Simulation summary

r2SCAN+rVV10 predicts that hexagonal Nb₂VB₆ (P6/mmm) has a volume of 8.7 Å³/atom.

r2SCAN meta-GGA predicts that cubic ordered W₀.₈₇₅Mo₀.₁₂₅ (Im3̄m) has a volume of 15.9 Å³/atom.

r2SCAN meta-GGA gives hexagonal YPdTl (P6̄2m) a volume of 22.2 Å³/atom. In the lab, YPdTl (P-62m) shows a volume of 21.67 Å³/atom (diffraction).

r2SCAN meta-GGA gives Tc7Ni9 (I4/mmm) a volume of 12.2 Å³/atom.